## PdSn<sub>7</sub>W<sub>8</sub>O<sub>32</sub> [C2, monoclinic]
r2SCANh results
calculated bandgap energy: 1.7 eV

## ordered GaSb<sub>0.5</sub>P<sub>0.5</sub> [I-42d, tetragonal]
HSE06 results
calculated bandgap energy: 1.6 eV

## wurtz-kesterite copper zinc silicon sulfide
DD-r2SCANH with spin-orbit coupling results
calculated bandgap energy: 3.3 eV
experiment: Cu2ZnSiS4 (β): band gap = 3.2 eV (approximate value)

## weberite-type La3TaO7 [Cmcm]
HSE06 results
calculated bandgap energy: 5.1 eV
experiment: band gap = 4.6 eV (orthorhombic weberite)

## BaPbO<sub>2</sub> [C2/c, monoclinic]
HSE06 results
calculated bandgap energy: 2.6 eV

## ordered CdSn<sub>0.5</sub>Ge<sub>0.5</sub>P<sub>2</sub> [I-4, tetragonal]
HSE06 results
calculated bandgap energy: 1.5 eV

## Ba<sub>2</sub>MgGe<sub>2</sub>O<sub>7</sub> [P-42<sub>1</sub>m, tetragonal]
HSE06 results
calculated bandgap energy: 5.5 eV

## RhSi15C16 [Cm]
HSE06 results
calculated bandgap energy: 1.0 eV

## BaNd<sub>2</sub>CoO<sub>5</sub> [Immm, orthorhombic]
r2SCAN+U results
remark: 4f levels left out
calculated bandgap energy: 2.2 eV

## Fe<sub>5</sub>Ge [P-3m1, trigonal]
r2SCAN+rVV10 results
calculated bandgap energy: 0.0 eV

## sodium indate [R-3m, rhombohedral]
r2SCAN+rVV10 results
calculated bandgap energy: 2.7 eV
experiment: band gap = 3.85 eV (powder, diffuse reflectance)

## CaCl2-type platinum dioxide
r2SCAN+rVV10 results
calculated bandgap energy: 0.9 eV
experiment: PtO2 (P-3m1): band gap = 1.8 eV (nanostructure, quoted from Jin et al.)

## Hg<sub>3</sub>OCl<sub>4</sub> [P2<sub>1</sub>3, cubic]
DD-r2SCANH with spin-orbit coupling results
calculated bandgap energy: 3.7 eV

## CsTmW<sub>2</sub>O<sub>8</sub> [P-3m1, trigonal]
HSE06 results
remark: 4f levels left out
calculated bandgap energy: 6.3 eV

## CuBSeS [I2<sub>1</sub>2<sub>1</sub>2<sub>1</sub>, orthorhombic]
HSE06 results
calculated bandgap energy: 2.6 eV

## ordered V<sub>5</sub>Ge<sub>1.5</sub>Si<sub>1.5</sub> [Fmm2, orthorhombic]
r²SCAN results
calculated bandgap energy: 0.0 eV

## Al<sub>35</sub>IrN<sub>36</sub> [P3m1, trigonal]
HSE06 results
calculated bandgap energy: 1.8 eV

## R-phase bismuth ferrite
HSE06 results
calculated bandgap energy: 3.4 eV

## CuZn<sub>18</sub>W<sub>17</sub>N<sub>36</sub> [P3m1, trigonal]
HSE06 results
calculated bandgap energy: 0.3 eV

## ordered Bi<sub>3</sub>Ga<sub>0.875</sub>Al<sub>0.125</sub>O<sub>6</sub> [Cm, monoclinic]
r2SCANh results
calculated bandgap energy: 3.6 eV

## Y<sub>2</sub>AuSe [Cmcm, orthorhombic]
HSE06 results
calculated bandgap energy: 0.0 eV

## MgIn2Te4 [R-3m]
r2SCAN+rVV10 results
calculated bandgap energy: 0.0 eV

## Mn<sub>4</sub>Fe<sub>3</sub>Al [Fmmm, orthorhombic]
r²SCAN results
calculated bandgap energy: 0.0 eV

## Mg<sub>3</sub>ZrZn<sub>4</sub> [P4/mmm, tetragonal]
r²SCAN results
calculated bandgap energy: 0.0 eV